First-principles data

According to HSE06@PBE, the (010) surface of Ga3AlAs4 (Cm) (6.1 Å film) has a computed minimum direct band gap of 1.517 eV. In experiments on Ga0.75Al0.25As (alloy, F-43m), the band gap is 1.81 eV (film, 300 K, direct, reflectivity). According to r2SCAN, Ga₂NAs(100) surface (Pmn2₁) (thickness t = 5.4 Å) has a computed minimum direct band gap of 1.532 eV. At the r2SCAN level, the (11-20) surface of InAlPSb (R3m) (8.5 Å film) shows a computed minimum direct band gap of 1.466 eV. According to HSEsol, rhombohedral germanium monotelluride(112̄0) surface (thickness t = 4.2 Å) has a computed minimum direct band gap of 1.216 eV. According to HSE06@PBE, lithium metagermanate(100) surface (Cmc2₁) (thickness t = 9.6 Å) has a computed minimum direct band gap of 5.598 eV. As measured, bulk Li2GeO3 (Cmc21) has an optical gap of 6.0 eV. According to HSE06@PBE, an isolated sheet of Pt₂SnS₂Se₄ (C2) (thickness 1 layer) has a computed minimum direct band gap of 2.513 eV. At the HSE06@PBE level, wurtzite gallium(III) phosphide(112̄0) surface (P6₃mc) (thickness t = 5.7 Å) shows a computed minimum direct band gap of 2.226 eV. As measured, GaP (P63mc) has a band gap of 2.19 eV (nanostructure, film, 10 K, photoluminescence excitation). According to HSE06, half-Heusler PtTiGe has a computed minimum direct band gap of 2.591 eV. According to HSE06, Al₂YN₃(110) surface (Cmc2₁) (thickness t = 5.0 Å) has a computed minimum direct band gap of 2.519 eV. At the HSE06@PBE level, HfZrO4 (P21) shows a computed minimum direct band gap of 6.233 eV. According to AM05, SiGe (P3m1) has a computed minimum direct band gap of 0.660 eV. At the HSE06@PBE level, an isolated sheet of BiSbTe₃ (R3m) (number of layers: 2) shows a computed minimum direct band gap of 0.731 eV.